Compound	Symmetry	Method	Remark	Result	measured
rhombohedral thallium arsenic selenide (Tl3AsSe3)	R3m, rhombohedral	HSE06	-	lattice constant a 10.165 Å; lattice constant c 7.243 Å	a = 9.8, c = 7.08 Å
tetragonal Cr5B3	I4/mcm, tetragonal	HSE06+D3	-	lattice constant a 5.393 Å; lattice constant c 9.895 Å	a = 5.46 Å (Cr5B3 type)
monoclinic tantalum(V) chloride (TaCl5)	C2/m, monoclinic	BLYP	it relaxed far from the starting structure	lattice constant a 32.537 Å; lattice constant b 26.595 Å; lattice constant c 10.879 Å; cell angle β 91.34 degrees	-
AgTe	Pnma	vdW-DF3-opt2	-	lattice constant a 19.910 Å; lattice constant b 8.936 Å; lattice constant c 4.645 Å	a = 20.1, b = 8.882, c = 4.614 Å (diffraction, on the paper's own axes)
B11 TiAg	-	HSEsol	-	lattice constant a 2.874 Å; lattice constant c 8.066 Å	a = 4.11 Å (tP4)
dysprosium gallium garnet (DyGG)	-	BLYP	-	lattice constant a 12.534 Å	a = 12.32 Å (garnet)
C15 TmPt2	-	PBE0	-	lattice constant a 7.589 Å	a = 7.556 Å (MgCu2 type (C15))
half-Heusler LaPdBi	-	PBE+D3	-	lattice constant a 6.862 Å	a = 6.82 Å
orthorhombic calcium dihydride	-	PBE	-	lattice constant a 5.894 Å; lattice constant b 3.568 Å; lattice constant c 6.760 Å	a = 5.995, b = 3.598, c = 6.806 Å (293 K, diffraction, on the paper's own axes)
yellow-phase CsSnI3	Pnma	r2SCAN+D4	-	lattice constant a 10.505 Å; lattice constant b 4.745 Å; lattice constant c 17.835 Å	a = 10.35, b = 4.763, c = 17.684 Å (300 K, X-ray diffraction, on the paper's own axes)
perovskite YTiO3	-	r2SCANh	-	lattice constant a 5.707 Å; lattice constant b 7.579 Å; lattice constant c 5.310 Å	a = 5.679 Å (293 K, diffraction, on the paper's own axes)
hcp elemental cadmium	P6_3/mmc, hexagonal	r2SCAN0	-	lattice constant a 2.977 Å; lattice constant c 5.644 Å	a = 2.98, c = 5.62 Å (hcp, 298 K)
monoclinic Cs2ZnGe3S8	P2_1/c, monoclinic	revPBE	it relaxed far from the starting structure	lattice constant a 7.493 Å; lattice constant b 17.513 Å; lattice constant c 16.602 Å; cell angle β 119.29 degrees	-
CaCl2-type calcium dibromide	Pnnm, orthorhombic	vdW-DF2	-	lattice constant a 6.655 Å; lattice constant b 7.070 Å; lattice constant c 4.397 Å	a = 6.584, b = 6.871, c = 4.342 Å (diffraction, on the paper's own axes)
monoclinic calcium metavanadate (CaV2O6)	C2/m, monoclinic	HSE06	it relaxed far from the starting structure	lattice constant a 10.697 Å; lattice constant b 3.632 Å; lattice constant c 7.140 Å; cell angle β 100.89 degrees	a = 10.049, b = 3.671, c = 7.033 Å (powder XRD, on the paper's own axes)
Na2SiO3	Cmc21	RPBE	-	lattice constant a 10.765 Å; lattice constant b 6.248 Å; lattice constant c 4.956 Å	a = 10.43, b = 6.02, c = 4.81 Å (diffraction, on the paper's own axes)
FeB-type manganese monoboride	Pnma, orthorhombic	PBEsol	-	lattice constant a 5.360 Å; lattice constant b 2.961 Å; lattice constant c 4.067 Å	a = 5.58, b = 2.98, c = 4.15 Å (room-temperature XRD, on the paper's own axes)
hexagonal Co2Al5	P6_3/mmc, hexagonal	PBE0	-	lattice constant a 7.580 Å; lattice constant c 7.516 Å	a = 7.68, c = 7.61 Å (D8_11 type)
bromellite (beryllium monoxide)	-	HSEsol	-	lattice constant a 2.673 Å; lattice constant c 4.338 Å	a = 2.7 Å (hP4)
ilmenite nickel titanium oxide	-	PBEsol	-	lattice constant a 5.002 Å; lattice constant c 13.552 Å	a = 5.039, c = 13.811 Å (ilmenite type)
orthorhombic osmium sesquisilicide (Os2Si3)	Pbcn, orthorhombic	rVV10	-	lattice constant a 11.337 Å; lattice constant b 9.090 Å; lattice constant c 5.669 Å	a = 11.094, b = 8.927, c = 5.551 Å (diffraction, on the paper's own axes)
monoclinic Na2Zn3(SeO3)4	C2/c, monoclinic	PBEsol	-	lattice constant a 12.230 Å; lattice constant b 6.649 Å; lattice constant c 14.681 Å; cell angle β 90.25 degrees	-
beta-KBiSe2	-	B3LYP	-	lattice constant a 4.355 Å; lattice constant c 23.362 Å	a = 4.264, c = 23.029 Å (298 K, synchrotron powder diffraction)
hexagonal InGaO3	P63/mmc	RPBE	-	lattice constant a 3.393 Å; lattice constant c 12.330 Å	a = 3.31, c = 12.039 Å (diffraction)